Computed values

compound & space group & case & functional & remark & result & experiment \\
\hline
Al5P2As3 & I-4m2 & (100) surface, 7.9 Å film & r2SCAN+D4 & doubtful: it includes the strain energy of another functional's geometry & γ_surf 1.02 J/m^2 & - \\
La₂LuScO₆ & P3m1, #156 & - & r2SCAN & - & volume per atom 14.2 A^3/atom & - \\
Li3TlTe3 & Pm-3m & - & MS2 & doubtful & mean density of states in a window of roughly ±0.4 eV centred on EF 0.310 states/eV per atom & - \\
(100) SnMgO₂ surface & P4/nmm, #129 & 7.8 Å thick film & PBE & - & γ_surf 0.87 J/m^2 & - \\
(010) TiMo₂ surface & Fmmm, #69 & 11.4 Å thick film & PBE & - & work function φ 4.51 eV & - \\
SnSi₇Ge₈ & F4̄3m, #216 & - & MACE-MPA-0 (machine-learned potential) & - & HV (empirical estimate) 5.590 GPa; polycrystalline longitudinal sound velocity 5.372 km/s; transverse wave speed cT in a polycrystalline solid 2.991 km/s; elastic Debye temperature θD 351.3 K & - \\
Ge2Sb2Te5 & Cm & (010) surface, 9.0 Å film & PBEsol & doubtful & work function φ 4.63 eV & Ge2Sb2Te5 (metastable rock salt, Fm-3m): work function 5.1 eV (film, (111) face, laser photoemission) \\
(001) scheelite LaNbO₄ surface & - & 5.9 Å thick film & PBE & - & ⟨dNN⟩ 1.951 angstrom; vertical distance between the film's topmost and bottommost nuclei 4.681 angstrom; minimum distance between any two atoms 1.830 angstrom & - \\